[r²SCAN] La3Y3P2As4 in C2, #5: mean atomic volume = 26.6 Å³ per atom
[r²SCAN] Ta3Cr2Mo4 in P-3m1, #164, +0.75% strain applied along the [1-100] axis: mean atomic volume = 15.5 Å³ per atom
[PET-OMat-S (machine-learned potential)] Ti2IrRhCo2Al2 in P-4m2, #115: mean atomic volume = 13.5 Å³ per atom
[r²SCAN] Sn3Si2GeN8 in Cm, #8, at p = 10 GPa: mean atomic volume = 10.5 Å³ per atom
[MACE-MPA-0 (machine-learned potential)] Cr5Ir in P4/mmm, #123, (001) biaxial strain, ε = -1.5%: mean atomic volume = 12.3 Å³ per atom
[r²SCAN] Na2CoF6 in Fm-3m, #225: mean atomic volume = 12.3 Å³ per atom
[SevenNet-l3i5+D3(BJ) (machine-learned potential)] Zn4SnSiO8 in P3m1, #156: mean atomic volume = 11.7 Å³ per atom
[MS2] Mg3MoO6 in R3, #146: mean atomic volume = 10.4 Å³ per atom
[GGA-PBEsol] Ba2I3Br in P-3m1: mean atomic volume = 37.6 Å³ per atom
[r²SCAN] germanium carbide in P3m1, #156 (remark: doubtful: the cell isn't fully relaxed): mean atomic volume = 11.9 Å³ per atom
[PET-MAD-S 1.6 (machine-learned potential)] Cu2HgPbSe2Te2 in C2: mean atomic volume = 28.3 Å³ per atom
[rVV10] C5H5BrNO4Re in P-1, #2: mean atomic volume = 12.3 Å³ per atom [experiment: volume 12.58 Å³/atom (293 K, diffraction)]
[GGA-PBEsol] PbFe2Cl6 in P-31m: mean atomic volume = 23.5 Å³ per atom
[LDA] SrAuAs in P-6m2, #187, (0001) biaxial strain, ε = +1.2%: mean atomic volume = 24.1 Å³ per atom
[GGA-PBEsol] Cr2Ru5Rh5 in Pmmm, #47: mean atomic volume = 13.1 Å³ per atom
[HSE12s] TiIr2Ga in I4/mmm, #139: mean atomic volume = 14.1 Å³ per atom
[LDA] Pt2S3Te in P3m1, #156 (remark: doubtful: it relaxed to a cell whose proportions differ from the given one's by over 8%): mean atomic volume = 18.3 Å³ per atom
[r²SCAN] LaHfNO2 in Pmma, #51: mean atomic volume = 14.0 Å³ per atom
[PET-MAD-S 1.6 (machine-learned potential)] RuIn3 in P4_2/mnm, #136, +1% strain applied along the [100] axis: mean atomic volume = 22.3 Å³ per atom
[SOGGA] LiGaS2 in Fdd2: mean atomic volume = 19.5 Å³ per atom [experiment: LiGaS2 (Pna21): volume 19.90 Å³/atom (diffraction)]
[r2SCAN+D3(BJ)] PbH3BCl5NSi in P21/m: mean atomic volume = 21.4 Å³ per atom
[GGA-PBEsol] Ga8As3Sb5 in P3m1, #156: mean atomic volume = 26.4 Å³ per atom
[SevenNet-0 (machine-learned potential)] Fe2CoNi5 in Pmmm, #47: mean atomic volume = 11.1 Å³ per atom
[SevenNet-0+D3(BJ) (machine-learned potential)] trifluorophosphine sulfide in Pmn2_1, #31 (remark: doubtful: it relaxed to a cell whose proportions differ from the given one's by over 8%): mean atomic volume = 17.6 Å³ per atom
[MACE-MPA-0 (machine-learned potential)] silicon(IV) oxide in C2/m, #12: mean atomic volume = 8.5 Å³ per atom [experiment: SiO2 (P3121): volume 12.56 Å³/atom (diffraction)]
[HSE] Zr4MoGe3 in I4/mcm, #140: mean atomic volume = 18.3 Å³ per atom
[PET-OMAD-S+D3(BJ) (machine-learned potential)] Ti4IrRh3As4 in P-43m, #215: mean atomic volume = 16.1 Å³ per atom
[r2SCAN+rVV10] C12H11Cl3CoN6 in P-1, at 1 GPa: mean atomic volume = 10.9 Å³ per atom [experiment: C12H11Cl3CoN6 (P-1) at ambient pressure: volume 11.87 Å³/atom (100 K, diffraction)]
[r2SCAN+rVV10] NbNi2Al8 in Immm, #71, (100) biaxial strain, ε = +3%: mean atomic volume = 15.2 Å³ per atom
[PET-MAD-S 1.6 (machine-learned potential)] copper(II) sulphide in C2/c, #15: mean atomic volume = 16.3 Å³ per atom [experiment: CuS (P63/mmc): volume 17.01 Å³/atom (diffraction)]
[r²SCAN] γ-lithium orthophosphate: mean atomic volume = 9.8 Å³ per atom [experiment: volume 9.89 Å³/atom (diffraction)]
[r²SCAN] PbCdSn4Se6 in P2/m, #10, at p = 6 GPa: mean atomic volume = 24.6 Å³ per atom